Simulation summary

Q: What does r2SCAN give for ordered Lu2S2Te0.5Se0.5 (space group C2/m) (in the unit cell of Y4S4TeSe)?
A: The lowest Γ-point phonon frequency excluding acoustic modes (imaginary reported as negative) is 31.93 cm⁻¹.

Task: estimate the r2SCAN result for NaScCdF6 (space group P3).
Answer: lowest Γ-point phonon frequency excluding acoustic modes (imaginary reported as negative) 37.62 cm⁻¹

Q: What does HSE06 give for Sr2Bi2O7 (space group Imma) (+1% biaxial strain parallel to (010))?
A: The lowest Γ-point phonon frequency excluding acoustic modes (imaginary reported as negative) is 48.75 cm⁻¹.

Task: estimate the MACE-MPA-0 (machine-learned potential) result for BaCu4P2 (space group Cmmm).
Answer: lowest Γ-point phonon frequency excluding acoustic modes (imaginary reported as negative) 61.78 cm⁻¹

Task: estimate the rigid-ion Morse (force field) result for scheelite-type zirconium germanate (external pressure of 5 GPa).
Answer: lowest Γ-point phonon frequency excluding acoustic modes (imaginary reported as negative) 169.9 cm⁻¹

Q: What does r2SCAN give for Cd4Hg2STe5 (space group P3m1) (-2% biaxial strain parallel to (0001))?
A: The lowest Γ-point phonon frequency excluding acoustic modes (imaginary reported as negative) is 14.12 cm⁻¹.

Q: What does rVV10 give for rhombohedral tungsten disulphide?
A: The lowest Γ-point phonon frequency excluding acoustic modes (imaginary reported as negative) is 280.4 cm⁻¹, the κl,avg (300 K) is 103.5 W/mK, the phonon thermal conductivity perpendicular to the c-axis at 300 K is 153.6 W/mK and the direction-averaged lattice contribution to the thermal conductivity at 300 K with every element isotopically pure is 138.3 W/mK.
Experiment gives WS2 (P63/mmc) a thermal conductivity of 53 W/(m K) (bilayer) and a thermal conductivity of 124 W/(m K) (in the basal plane, 295 K).

Task: estimate the PET-OMAD-S (machine-learned potential) result for Ga4Al2As3P3 (space group P3m1).
Answer: lowest Γ-point phonon frequency excluding acoustic modes (imaginary reported as negative) 39.35 cm⁻¹, κl,avg (300 K) 29.07 W/mK, phonon thermal conductivity perpendicular to the c-axis at 300 K 33.70 W/mK, κph ∥ c at 300 K 19.80 W/mK and direction-averaged lattice contribution to the thermal conductivity at 300 K with every element isotopically pure 29.67 W/mK

Task: estimate the PBEsol result for Ta2MoRh (space group P4/mmm) (remark: doubtful: differences from other cells or methods may come from unequal k-meshes, smearings or other settings).
Answer: lowest Γ-point phonon frequency excluding acoustic modes (imaginary reported as negative) 101.7 cm⁻¹

Task: estimate the optB88-vdW result for Zr2Ir2BiSb (space group P-4m2).
Answer: lowest Γ-point phonon frequency excluding acoustic modes (imaginary reported as negative) 83.50 cm⁻¹

Task: estimate the PBEsol result for V2NbNi (space group P4/mmm).
Answer: lowest Γ-point phonon frequency excluding acoustic modes (imaginary reported as negative) 134.4 cm⁻¹

Q: What does PBEsol give for Sr3Ag2Mg2P4 (space group P-3m1)?
A: The lowest Γ-point phonon frequency excluding acoustic modes (imaginary reported as negative) is 57.05 cm⁻¹.